Computed values

According to PET-OMat-S (machine-learned potential), GeSn (P3m1, no. 156) has a V/N of 30 A^3/atom.
At the PBE+U level, Ag2Ni3SbO8 (R-3m) shows a DOS within ~0.4 eV of E_F of 0.438 states/eV per atom, an electron spin polarization in an energy window around E_F of 75.10 % and a largest single-site spin moment (m_max) of 1.557 μB.
Experiment gives unstrained Zr3Al (L1_2, Pm-3m) a Young's modulus of 135 GPa. According to DFT (PBEsol), Zr3Al (Pm-3n) (on the lattice of Nb3Al) has a polycrystalline shear modulus in the Voigt-Reuss-Hill approximation of 75.35 GPa, a VRH-averaged elastic modulus E of 200.6 GPa, an elastic tensor component C11 of 340.0 GPa, an elastic tensor component C12 of 127.0 GPa, an elastic tensor component C44 of 59.60 GPa and a Hill-averaged Poisson ratio of 0.331.
According to GW (G₀W₀@PBEsol), Al2CS (R3m, no. 160) has a calculated band gap E_g of 1.7 eV.
At the MACE-MPA-0 (machine-learned potential) level, KLaHf2O6 (Amm2) (remark: without LO-TO splitting) shows a highest-frequency Γ mode without LO–TO splitting of 763 cm⁻¹.
At the SevenNet-0 (machine-learned potential) level, C3Ge3PbSi5 (P3m1, no. 156) (remark: doubtful: it relaxed to a cell whose proportions differ from the given one's by over 8%; without LO-TO splitting) shows a highest-frequency Γ mode without LO–TO splitting of 825 cm⁻¹.
According to GFN1-xTB (tight binding), C4GeSi5 (P3m1, no. 156) (P = 8 GPa) has a V/N of 13 A^3/atom.
According to DFT (PBE), YPbPTe (P4/mmm) has a lowest optical phonon frequency at Γ (imaginary shown as negative) of -63.33 cm⁻¹.
At the DFT (PBEsol) level, zincblende GeSi (+0.8% biaxial strain parallel to (110)) shows an E_strained − E_unstrained of 1.468 meV atom⁻¹ and a ⟨σ_∥⟩ (tension positive) of 1.461 GPa.
According to DFT (PBE), Pd2Si (Fm-3m, no. 225) has a lowest optical phonon frequency at Γ (imaginary shown as negative) of 180.4 cm⁻¹.
According to HSE06@PBE, GeN8Si2Sn3 (C2, no. 5) (+1.6% axial strain along [010] at fixed cross-section) has a calculated band gap E_g of 2.0 eV.
According to DFT (PBEsol), Al8C4OS3 (R3m, no. 160) (+1.5% biaxial strain parallel to (0001)) has a strain component in the direction normal to (0001) of -0.702 %.
Experimentally, unstrained O2Zr (monoclinic, P21/c) has a smallest direct gap of 5.3 eV (electron energy loss spectroscopy). At the DFT (PBEsol) level, polar orthorhombic O2Zr (uniaxial [001] strain of +1.2%) shows a calculated minimum direct band gap of 3.897 eV.
As measured, In2S3 (I41/amd) has a density of 4.63 g/cm³. At the r2SCAN+D3(BJ) level, In2S3 (R-3m, no. 166) shows a density of 4.832 g/cm^3, a mean nearest-neighbour distance of 2.572 Å, an a-axis length of 3.800 Å, a unit cell dimension c of 26.86 Å and a first-shell ⟨d⟩ at the S site of 2.667 Å.
According to DFT (PBEsol), CdCl6Cs2Sn (P4/mmm, no. 123) has a formation enthalpy of -1.5 eV/atom.
According to RPBE, CdPSbSn (R3m, no. 160) (cell parameters taken from CdGePSb) has a DOS within ~0.2 eV of E_F of 0.393 states/eV per atom and a ⟨v_F⟩ of 4.243 10⁵ m/s.